First-principles data

[CHGNet 0.3.0 (machine-learned potential)] ordered Sn0.25Si0.75 (space group Imm2), uniaxial strain ∥ [001]: -1.6%: cell volume per atom = 23.8 A^3/atom
[PET-OMat-S (machine-learned potential)] HgCu4 (space group I4/m), uniaxial strain ∥ [110]: +2%: cell volume per atom = 13.8 A^3/atom
[MACE-MPA-0 (machine-learned potential)] YLuPdZnO6 (space group R3): cell volume per atom = 12.3 A^3/atom
[DFT (LDA)] B4PAsSb2 (space group Pmm2): cell volume per atom = 14.7 A^3/atom
[vdW-DF3-opt2] Ir2Hg5 (space group C2/m): cell volume per atom = 22.4 A^3/atom
[vdW-DF3-opt2] TlF (space group P4/nmm), under 1.5 GPa pressure: cell volume per atom = 20.0 A^3/atom; vs lab value: TlF (P4/nmm) at ambient pressure: volume 21.91 Å³/atom (diffraction)
[MACE-MPA-0 (machine-learned potential)] Na3BiS4 (space group I-43m): cell volume per atom = 24.0 A^3/atom
[DFT-PBEsol] ordered GaSb0.4As0.6 (space group Cm): cell volume per atom = 24.9 A^3/atom